When HfTiNb2N4 (P2/m, no. 10) (biaxial ε∥ = +1.5%, (001) plane) is calculated with DFT (r2SCAN), the density of states within about 0.2 eV of the Fermi level is 0.398 states/eV per atom, the energy relative to the unstrained cell is 6.778 meV/atom and the mean in-plane stress, positive in tension is 6.853 GPa.
We ran rev-vdW-DF2 on GeSiCSn (R3m) and found that its volume is 18.4 Å³ per atom.
We ran MACE-MPA-0 (machine-learned potential) on InVCSn (P3m1, no. 156) and found that its volume is 19.7 Å³ per atom.
We ran r²SCAN+rVV10 on w-AlN and found that its theoretical band gap is 4.91 eV. Experimentally, it has a band gap of 6.2 eV (wurtzite, 300 K, direct).
When ordered Hg0.5Zn0.5Se (P3m1, no. 156) is calculated with DFT (LDA), the density is 7.090 g/cm³, the mean distance to the nearest neighbour is 2.493 Å, the lattice constant a is 4.103 Å, the lattice constant c is 34.05 Å and the mean distance from the Se site to its 4 nearest neighbours is 2.531 Å.
When Zr2TiC (P6_3/mmc, no. 194) is calculated with SevenNet-0 (machine-learned potential), the energy of formation is -0.38 eV per atom.
When ordered Hf0.5Zr0.5O2 (Cmmm, no. 65) (-0.8% [001] uniaxial strain) is calculated with DFT-PBEsol, the longest distance from O to its first shell of neighbours is 2.103 Å and the mean transverse strain is 0.269 %.
When LiSr4Mg (I422, no. 97) (biaxial ε∥ = +1.5%, (100) plane) is calculated with DFT-PBEsol, the volume is 43.1 Å³ per atom.
When Mg3GaAlO6 (R3m, no. 160) (+0.5% [0001] uniaxial strain) is calculated with DFT (r2SCAN) (remark: doubtful), the hole mass (harmonic mean over directions) is 3.091 m_e.
We ran PBE+D3(BJ) on TaWS2Se2 (P3m1) (-1.6% biaxial strain in the (0001) plane) and found that its lattice constant a is 3.237 Å, its lattice constant c is 12.41 Å, its density is 8.655 g/cm³, its mean distance to the nearest neighbour is 2.469 Å, its shortest distance from S to its first shell of neighbours is 2.414 Å and its longest distance from S to its first shell of neighbours is 2.440 Å.
We ran HSE06@PBE on an isolated sheet of Ga3Se2S and found that its electron affinity is 3.63 eV.
We ran PBE+D3(BJ) on cubic K2SnCl6 (Fm-3m, no. 225) ((001) plane strained biaxially by +2.25%, remaining dimensions unchanged) and found that its theoretical band gap is 2.49 eV.
We ran PET-OMat-S (machine-learned potential) on LiPbTiH6 (P4/nmm) and found that its highest zone-centre vibration of the computed cell is 1797 cm⁻¹ and its energy relative to the F-43m order is 27.59 meV/atom.
We ran GFN1-xTB (tight binding) on fluorite TiO2 (Fm-3m) and found that its volume is 9.0 Å³ per atom. In experiments on TiO2 (P42/mnm), the volume is 10.38 Å³/atom (diffraction).
We ran revPBE on Ga3PAsSb (Imm2, no. 44) and found that its volume is 25.4 Å³ per atom.
When an isolated sheet of ReSeTe is calculated with DFT-PBE, the density of states within about 0.2 eV of the Fermi level is 0.775 states/eV per atom.